First-principles data

(11-20) TiSiC2 surface (R3m, rhombohedral), thickness t = 7.9 Å by GGA-PBEsol -> ⟨dNN⟩ 1.889 angstrom, film thickness (nucleus to nucleus) 6.585 angstrom, minimum nearest-neighbour distance 1.806 angstrom
CdZrCSe (P3m1, trigonal), Ta atom occupying a Zr lattice site, sublattice concentration 1/9 by GGA-PBE -> net spin magnetization integrated over the cell 1 μB, maximum spin magnetic moment on a single atom 0.114 μB
Ti3Sn2Sb2 (C2/m, monoclinic) by GGA-PBEsol -> a-axis length 13.56 angstrom, b-axis length 4.212 angstrom, lattice constant c 5.551 angstrom, density ρ 6.775 g/cm³, ⟨dNN⟩ 2.780 angstrom, angle between the a and c axes of the conventional cell 105.0 °
ordered W0.5Mo0.5S2 (C2/m, monoclinic), nanosheet, 4L by PBE+D3(BJ) -> electron affinity (EA) 4.23 eV
YF3 (yttrium fluoride) (Pm-3m, cubic) by GGA-PBE -> a-axis length 4.376 angstrom
SnSi11 (P1, triclinic) by GGA-PBEsol -> a-axis length 3.909 angstrom, b-axis length 6.765 angstrom, lattice constant c 10.34 angstrom, density ρ 2.804 g/cm³, ⟨dNN⟩ 2.364 angstrom, average distance from Sn to its 4 nearest neighbors 2.540 angstrom
La3LuO6 (Cm, monoclinic), neutral native Lu interstitial, 30-atom supercell, referenced to the pure elements by SevenNet-0 (machine-learned potential) -> defect formation enthalpy ΔHf 3.55 eV
(11-20) LaCuO3 surface (R-3c, rhombohedral), thickness t = 8.2 Å by r²SCAN -> mean density of states in a window of roughly ±0.2 eV centred on EF 0.353 states/eV per atom
(100) ordered W0.5Mo0.5O2 surface (Cmmm, orthorhombic), thickness t = 7.0 Å by GGA-PBEsol -> mean density of states in a window of roughly ±0.2 eV centred on EF 0.476 states/eV per atom
CaBi2 (Cmcm, orthorhombic) by GGA-PBEsol -> a-axis length 4.719 angstrom, b-axis length 16.84 angstrom, lattice constant c 4.507 angstrom, density ρ 8.493 g/cm³, ⟨dNN⟩ 3.252 angstrom, minimum nearest-neighbour distance 3.177 angstrom [experiment: a = 4.696, b = 17.081, c = 4.611 Å (orthorhombic ZrSi2 type, 300 K, powder XRD, on the paper's own axes)]
delta-AuSn (P63/mmc), (10-10) surface, 3.8 Å film by MACE-MPA-0 (machine-learned potential) -> surface energy per unit area 0.40 J/m²
B1 barium telluride by GGA-PBEsol -> volume per atom 41.8 Å^3/atom [experiment: volume 42.62 Å³/atom (diffraction)]
(10-10) NiCoS2 surface (P-3m1, trigonal), thickness t = 5.8 Å by GGA-PBEsol -> surface energy per unit area 0.56 J/m²
(010) LiSbSe2 surface (Cm, monoclinic), thickness t = 11.4 Å by SevenNet-0 (machine-learned potential) (remark: doubtful) -> surface energy per unit area 0.06 J/m²
(010) WVO4 surface (Cmmm, orthorhombic), thickness t = 10.3 Å by PET-OMat-S (machine-learned potential) -> surface energy per unit area 0.87 J/m²
MnSe2O6 (P21/c) by GGA-PBEsol -> theoretical maximum bandgap in the neighbourhood of the Fermi energy 1.272 eV, theoretical gap between the highest occupied and lowest unoccupied levels 1.272 eV